DFT results

## Hf4ZnC2S (space group P-6m2)
DFT-PBEsol results
C33: 251.9 GPa
C44: 64.66 GPa
Poisson's ratio (Hill): 0.257
isotropic aggregate VP: 4.850 km/s
transverse elastic wave velocity in the polycrystal: 2.772 km/s
θD from elastic constants: 369.8 K

## InVTa (space group Imma)
hybrid DFT (HSE06) results
calculated band gap: 0.0 eV

## ordered Si₁.₅Ge₀.₅C (space group I4̄m2), biaxially strained by +3% in the (100) plane, cell otherwise fixed
PET-MAD-S 1.6 (machine-learned potential) results
elastic strain energy: 27.20 meV/atom
half-trace of the in-plane stress tensor (compression negative): 10.29 GPa

## BiTeF (space group P6₃mc), -2% (0001) biaxial strain
DFT-PBEsol results
V/N: 26 Å^3/atom

## VB2 (space group R-3m)
DFT-PBEsol results
remark: without LO-TO splitting
ω_max(Γ): 1007 cm^-1

## In₇PAs₆ (space group R3m), at 4 gigapascals
CHGNet 0.3.0 (machine-learned potential) results
remark: doubtful: it relaxed to a cell whose proportions differ from the given one's by over 8%
lowest zone-center optical phonon frequency (negative if imaginary): -27.12 cm^-1

## Na₂SbO₃F (space group I4mm)
DFT-PBEsol results
lowest zone-center optical phonon frequency (negative if imaginary): 54.75 cm^-1
mean electronic dielectric constant ε∞: 3.118
directionally averaged long-wavelength refractive index: 1.766
optical anisotropy Δn (ne − no): -0.162

## BiTaK₂O₆ (space group Fm3̄m)
DFT-PBEsol results
me*: 0.27 m₀

## Cu3Ni4Ge2 (space group P-3m1)
DFT-PBEsol results
mean density of states in a window of roughly ±0.2 eV centred on EF: 0.569 states/eV per atom

## NbTa₂Cs₃O₉ (space group Cmmm)
SevenNet-l3i5 (machine-learned potential) results
E_f: -2.3 eV/atom

## Zn₆YSb (space group P4/mmm), same cell size and shape as YPd₆Sb
HISS results
mean density of states in a window of roughly ±0.2 eV centred on EF: 0.374 states/eV per atom

## ordered Cd₀.₇₅Hg₀.₂₅Te (space group R3m), +2.25% axial strain along [11̄00] at fixed cross-section
DFT-PBEsol results
elastic strain energy: 3.412 meV/atom
σ (uniaxial, tension positive): 1.401 GPa

## rock-salt InAs (space group Fm3̄m)
PET-OMAD-S (machine-learned potential) results
V/N: 23 Å^3/atom
measured: InAs (F-43m): volume 27.79 Å³/atom (diffraction)

## ordered Si₀.₂₅Ge₀.₇₅ (space group Cmcm)
DFT (LDA) results
calculated band gap: 0.3 eV

## ordered Cd₀.₂₅Zn₀.₇₅Se₀.₇₅Te₀.₂₅ (space group P3m1)
optPBE-vdW results
E_f: -0.6 eV/atom

## Cu₃CrTe₄ (space group P4̄3m)
MACE-MPA-0 (machine-learned potential) results
incompressibility: 24 GPa

## Y₃MgO (space group Pm3̄m)
rev-vdW-DF2 results
V/N: 22 Å^3/atom

## ordered Rb₀.₅K₀.₅Sr₀.₇₅Ca₀.₂₅Sb (space group Fmm2)
DFT-PBEsol results
lowest zone-center optical phonon frequency (negative if imaginary): 32.45 cm^-1

## cubic Na₃PSe₄
DFT (r2SCAN) results
calculated band gap: 1.5 eV

## ZnMgHg₄SeTe₅ (space group Cm)
HISS results
V/N: 32 Å^3/atom

## Ag₂H₆As₂IBr (space group Pm)
hybrid DFT (HSE06) results
calculated band gap: 3.1 eV

## VMg₂O₄ (space group C2/m)
hybrid DFT (HSE06) results
net magnetic moment μ: 0.1 μB/atom

## Pb₃Mg₂S₅ (space group R3̄m), uniaxial strain ε = -1% along [11̄00]
PBEsol0 results
V/N: 22 Å^3/atom

## NiAs-type TiSe (space group P6₃/mmc), -1% (112̄0) biaxial strain
DFT-PBEsol results
V/N: 16 Å^3/atom
measured: unstrained TiSe (P63/mmc): volume 17.06 Å³/atom (diffraction)

## β-HgCu₂I₄
GFN1-xTB (tight binding) results
V/N: 33 Å^3/atom
measured: volume 32.45 Å³/atom (diffraction)

## RuFrF₆ (space group R3̄)
hybrid DFT (HSE06) results
net magnetic moment μ: 0.4 μB/atom

## GaAlInP₃ (space group Cc)
PET-OMAD-S (machine-learned potential) results
V/N: 22 Å^3/atom

## AlCo₂Ge₂ (space group P3̄m1)
DFT (LDA) results
incompressibility: 166 GPa

## infinite-layer CuSrO₂, uniaxial strain ε = +2.25% along [100]
DFT-PBEsol results
remark: without LO-TO splitting
ω_max(Γ): 544 cm^-1
measured: unstrained CuSrO2 (Cmcm): highest zone-centre phonon 580 cm⁻¹ (single crystal, polarized far-infrared reflectivity fit)

## As₂Te₂Se (space group Immm)
vdW-DF-cx results
E_f: 0.0 eV/atom

## InCuPd₂ (space group I4/mmm)
hybrid DFT (HSE06) results
calculated band gap: 0.0 eV

## ZnAg₂ (space group I4/mmm), +1.2% (100) biaxial strain
hybrid DFT (HSE06) results
remark: without LO-TO splitting
ω_max(Γ): 156 cm^-1